{"compound": "Cd3MgSeTe3(11-20)", "space_group": "P3m1, No. 156", "system": "film thickness 6.8 Å", "method": "HSE06", "surface energy per unit area [J/m2]": 0.25}
{"compound": "Cd3Mg2S6Zn", "space_group": "P3m1, No. 156", "system": "In_Cd (site 1 of 3), 1 in every 12 substituted", "method": "LDA", "remark": "doubtful: it includes the strain energy of another functional's geometry", "substitution energy E_sub [eV]": 1.00}
{"compound": "Br3Cl2Cs2GeI", "space_group": "Cm, No. 8", "method": "r2SCAN", "transverse elastic wave velocity in the polycrystal [km/s]": 1.242, "elastic-constant Debye temperature T_D [K]": 124.8}
{"compound": "BiNb5(100)", "space_group": "Cmmm, No. 65", "system": "film thickness 4.6 Å", "method": "rMS-RPBEl", "theoretical VBM–CBM gap [eV]": 0.00}
{"compound": "Cu3Zn", "space_group": "I4/mmm", "system": "Au substituting for Cu (site 2 of 2), 1 in 24", "method": "LDA", "remark": "doubtful: it includes the strain energy of another functional's geometry", "substitution energy E_sub [eV]": -0.01}
{"compound": "FeLiNbSn(110)", "space_group": "F-43m, No. 216", "system": "film thickness 6.5 Å", "method": "r2SCAN", "magnetic moment per atom [μB/atom]": 0.17}
{"compound": "Ru4FeAl5", "space_group": "P4/mmm", "system": "neutral Al-on-Ru antisite (8-fold site), 40-atom cell", "method": "PBEsol", "near-E_F spin polarization [%]": -20.99, "largest local spin magnetic moment μ_spin [μ_B]": 1.953}
{"compound": "Ag4Cu3", "space_group": "R3m, No. 160", "method": "PBEsol", "electronic density of states near the Fermi level (within about 0.4 eV) [states/eV per atom]": 0.269}
{"compound": "Mo6TiV", "space_group": "P4/mmm, No. 123", "method": "LDA", "electronic density of states near the Fermi level (within about 0.4 eV) [states/eV per atom]": 0.658}
{"compound": "Pd2W(100)", "space_group": "Immm, No. 71", "system": "film thickness 4.1 Å", "method": "PBEsol", "surface energy per unit area [J/m2]": 2.65}
{"compound": "AsCNbTi(11-20)", "space_group": "P-3m1, No. 164", "system": "film thickness 4.9 Å", "method": "optB88-vdW", "remark": "doubtful: it includes the strain energy of another functional's geometry", "surface energy per unit area [J/m2]": 2.37}
{"compound": "CsSe3YZn", "space_group": "Cmcm, No. 63", "system": "N_Se (4-fold site), 1 in every 18 substituted", "method": "r2SCAN+D3(BJ)-ATM", "remark": "doubtful: it includes the strain energy of another functional's geometry", "substitution energy E_sub [eV]": 3.42}
{"compound": "Chevrel phase PuMo6Se8", "space_group": "R-3", "system": "neutral Se vacancy (3-fold site), 30-atom cell", "method": "PBEsol", "electronic density of states near the Fermi level (within about 0.4 eV) [states/eV per atom]": 0.783, "near-E_F spin polarization [%]": 52.02, "M_tot per cell [μ_B]": 9.708, "largest local spin magnetic moment μ_spin [μ_B]": 4.961}
{"compound": "CSi2", "space_group": "I41/amd, No. 141", "method": "HSE06", "theoretical VBM–CBM gap [eV]": 0.00}
{"compound": "GePdPt", "space_group": "P63mc, No. 186", "method": "r2SCAN+SOC", "remark": "doubtful: it includes the strain energy of another functional's geometry", "heat of formation [eV atom⁻¹]": -0.45}
{"compound": "CaZr2TeO8", "space_group": "Cmmm", "system": "Ba substituting for Ca, 1 in 4", "method": "SevenNet-l3i5 (machine-learned potential)", "substitution energy E_sub [eV]": 2.15}
{"compound": "Ba3In2Pd7", "system": "(100) thin film, about 14 Å thick, orientation given in the ordered crystal's axes, with aluminum in place of the outermost indium", "method": "PBEsol", "remark": "doubtful: a label or description may not fit the structure that was computed", "electronic density of states near the Fermi level (within about 0.2 eV) [states/eV per atom]": 0.453}
{"compound": "La4PtS2Se", "space_group": "P2/m, No. 10", "system": "Te_Se, 1 in every 4 substituted", "method": "HSE06", "electronic density of states near the Fermi level (within about 0.4 eV) [states/eV per atom]": 0.494}
{"compound": "Al3As3In2P2", "space_group": "Cm, No. 8", "system": "Vac_P^{×} (next to 2 Al and 2 In), cell size N_atoms = 30", "method": "DD-RSH-CAM", "largest local spin magnetic moment μ_spin [μ_B]": 0.162}
{"compound": "Ba2BiO6Ta", "space_group": "R-3, No. 148", "system": "Zr_Bi, 1 in every 4 substituted", "method": "HSE06", "theoretical largest energy gap near the Fermi level [eV]": 3.268, "theoretical HOMO-LUMO energy gap ΔE_HL [eV]": 0.000, "lab value": "Ba2BiO6Ta (R-3): band gap 3.2 eV (film, 40 nm, optical absorption)"}
{"compound": "NiPt2Zn(100)", "space_group": "I4/mmm, No. 139", "system": "film thickness 3.9 Å", "method": "TM", "electronic density of states near the Fermi level (within about 0.2 eV) [states/eV per atom]": 0.952, "near-E_F spin polarization [%]": -47.81, "largest local spin magnetic moment μ_spin [μ_B]": 0.803}
{"compound": "14H-I2Pb", "system": "nanosheet, number of layers: 4", "method": "TASK", "theoretical VBM–CBM gap [eV]": 3.71, "lab value": "I2Pb (R-3m): band gap 2.98 eV (film, 1 layer, scanning tunnelling spectroscopy)"}
{"compound": "C5Nb4W2", "space_group": "C2, No. 5", "method": "PBEsol", "heat of formation [eV atom⁻¹]": -0.45}
{"compound": "SbTaTi(001)", "space_group": "I4/mmm, No. 139", "system": "film thickness 7.1 Å", "method": "HSE06", "theoretical VBM–CBM gap [eV]": 0.00}
{"compound": "ordered LaAs0.5Sb0.5", "system": "(110) thin film, ≈9-Å-thick layer, film plane {100} in the underlying cubic frame, outermost La exchanged for Lu", "method": "PBEsol", "remark": "doubtful", "work function φ [eV]": 4.38}
{"compound": "HfPdPtSc", "space_group": "F-43m, No. 216", "system": "Vac_Pd^{×}, cell size N_atoms = 32", "method": "optB86b-vdW", "electronic density of states near the Fermi level (within about 0.4 eV) [states/eV per atom]": 0.870}
{"compound": "Co3FeSi4", "space_group": "R3, No. 146", "system": "Vac_Fe^{×}, cell size N_atoms = 32", "method": "r2SCAN", "average displacement of first-nearest-neighbor atoms away from the defect site [Å]": -0.036, "maximum displacement of a host atom from its unrelaxed position [Å]": 0.144}
{"compound": "AlB8Ta3", "space_group": "P6/mmm, No. 191", "system": "Ti_Ta (site 1 of 2), 1 in every 12 substituted", "method": "r2SCAN", "substitution energy E_sub [eV]": -1.67}
{"compound": "AuCo2CuSn4(11-20)", "space_group": "P-3m1, No. 164", "system": "film thickness 10.1 Å", "method": "HSE06", "electronic density of states near the Fermi level (within about 0.2 eV) [states/eV per atom]": 0.472}
{"compound": "AuInSb", "space_group": "F-43m", "method": "r2SCAN", "electronic density of states near the Fermi level (within about 0.2 eV) [states/eV per atom]": 0.533, "average v_F [10⁵ m/s]": 8.262}
{"compound": "MoS5Te3W3", "space_group": "P3m1, No. 156", "system": "Vac_S^{×} (site 1 of 5), cell size N_atoms = 36", "method": "rVV10", "remark": "doubtful", "M_tot per cell [μ_B]": 0.118, "largest local spin magnetic moment μ_spin [μ_B]": 0.033}
{"compound": "Ta2NbW3", "space_group": "Cmmm", "system": "(010) surface, 13.6 Å film", "method": "PBEsol", "work function φ [eV]": 4.77}